Simulation summary

At the r2SCAN meta-GGA level, ZnFeCrO4 (Imma) shows a largest atomic moment of 3.91 μB, a magnetisation of 0.32 T and a lead of parallel spins over the best other order of -64 meV per magnetic atom.
According to DFT (PBE), WB (P-6m2, hexagonal) has a magnetic moment of 0.00 μB per atom.
According to r2SCAN meta-GGA, NaRuO2 (C2/m, monoclinic) has a formation energy of -1.31 eV per atom.
According to r2SCAN meta-GGA, Be2B2O5 (Ima2) has a volume of 8.3 Å³ per atom.
According to DFT (PBE), Nd3Ni2B2N3 (I4/mmm, tetragonal) (remark: 4f levels left out) has a theoretical band gap of 0.00 eV.
According to r2SCAN meta-GGA, Lu10Mn12CuC18 (I-43m, cubic) (remark: the magnetic order is undecided) has a magnetic moment of 0.02 μB per atom.
According to DFT (PBE), (H3O)Cl (R3m) has a formation energy of -0.90 eV per atom.
At the HSE06 hybrid DFT level, CsLiWO4 (Cm) shows a theoretical band gap of 6.25 eV.
At the a fit to the RPA's screening (on r2SCAN's bands) level, KCaCl3 (R3c, rhombohedral) shows an inverse range of the screening of 1.27 Å⁻¹.
At the G0W0 from r2SCAN, before the exciton level, Na2BaSe2 (P-3m1, trigonal) shows a theoretical band gap by G0W0, before the exciton of 4.36 eV.
At the r2SCAN+rVV10 level, BaSrSbCl (Pnma) shows a volume of 36.2 Å³ per atom.
Experimentally, Ag2Ba2CoO2Se2 (I4/mmm) has a volume of 19.85 Å³/atom (298 K, diffraction). According to r2SCAN meta-GGA, Ag2Ba2CoO2Se2 (I4/mmm, tetragonal) has a volume of 20.1 Å³ per atom.
According to r2SCAN meta-GGA, TiMoGa (P63/mmc, hexagonal) (no spin) has a theoretical band gap of 0.00 eV.
At the DFT (PBE) level, Sc5Ni2Te2 (Cmcm, orthorhombic) shows a volume of 21.1 Å³ per atom.
According to r2SCAN+U+rVV10, TlMnCrI6 (P-31c, trigonal) has a density of 5.62 g/cm³.
At the r2SCAN meta-GGA level, EuIrC2 (Amm2, orthorhombic) shows a theoretical band gap of 0.00 eV.
According to HSE06 hybrid DFT, LiSbO3 (R-3, rhombohedral) has a theoretical least direct gap of 5.23 eV, a density of 5.13 g/cm³ and an energy above competing phases of 25 meV/atom.
According to DFT (PBEsol), TiCrAs2 (P-6m2) has a largest atomic moment of 2.24 μB, a magnetisation of 0.00 T, a size of the spin polarisation at Fermi level of 0.0 % and a lead of parallel spins over the best other order of -20 meV per magnetic atom.
According to DFT (PBE), Y6RhTe2 (P-62m, hexagonal) has a volume of 27.0 Å³ per atom.
According to the learned potential PET-OMATPES, at its own relaxed structure and not DFT's, LaGdN6H12 (R-3) has a volume in a learned potential, at its own relaxed structure of 9.78 Å³ per atom, a formation energy in a learned potential, at its own relaxed structures of -0.629 eV per atom and an energy above rivals in a learned potential, at its own relaxed structures of -29 meV per atom.
According to PBEsol+Gutzwiller, K3Fe2O8 (R-3m, rhombohedral) has a mass enhancement by the Gutzwiller approximation of 1.10, an electronic heat capacity coefficient γ by the Gutzwiller approximation, per formula unit of 48.4 mJ/(mol K²) and a root-mean-square local moment along one axis by the Gutzwiller approximation, on the most magnetic site of 1.76 μB.
According to DFT (PBE), Ag3V3O8 (P-3, trigonal) has a formation energy of -1.58 eV per atom.
At the r2SCAN+U level, He2FeZrF6 (I4/mmm, tetragonal) shows a formation energy of -2.77 eV per atom.
At the r2SCAN+rVV10 level, PaO2F (Cmcm, orthorhombic) shows a volume of 14.7 Å³ per atom.